C$_{4}$H$_{6}$N$_{2}$O$_{4}$S in P$\bar{1}$, No. 2 by r²SCAN+rVV10 -> volume 9 Å³ per atom [observed: volume = 9.48 Å³/atom (100 K, diffraction)]
CaHfZrIr$_{2}$ intermetallic in I$\bar{4}$m2, No. 119 by r2SCAN meta-GGA -> volume 22 Å³ per atom
B1 Ba1 Bi1 F10 in Pnma, No. 62 by r2SCAN meta-GGA -> volume 17 Å³ per atom
barium silver zinc germanide (BaAgZnGe$_{2}$) in I$\bar{4}$m2, No. 119 by r2SCAN meta-GGA -> volume 22 Å³ per atom
barium platinum tin oxide (Ba$_{2}$PtSnO$_{6}$) in R$\bar{3}$m, No. 166 by r2SCAN meta-GGA -> volume 15 Å³ per atom
dysprosium nickel arsenide (Dy$_{2}$Ni$_{12}$As$_{7}$) in P$\bar{6}$, No. 174 by r2SCAN meta-GGA -> volume 14 Å³ per atom
protactinium carbide (PaC$_{2}$) in I4/mmm, No. 139 by r2SCAN meta-GGA -> volume 13 Å³ per atom
Pt$_{8}$CuGa$_{2}$ intermetallic in C2/m, No. 12 by r2SCAN meta-GGA -> volume 15 Å³ per atom
CaPu(PO4)2 in C2/m by r²SCAN+U -> volume 13 Å³ per atom
francium yttrium selenide (FrYSe$_{4}$) in P4/nbm, No. 125 by r²SCAN+rVV10 -> volume 30 Å³ per atom
strontium manganese copper germanide (Sr$_{2}$MnCu$_{3}$Ge$_{4}$) in P$\bar{4}$m2, No. 115 by r2SCAN meta-GGA -> volume 19 Å³ per atom
silver vanadium tungsten oxide (AgVWO$_{6}$) in P$\bar{3}$1c, No. 163 by r2SCAN meta-GGA -> volume 12 Å³ per atom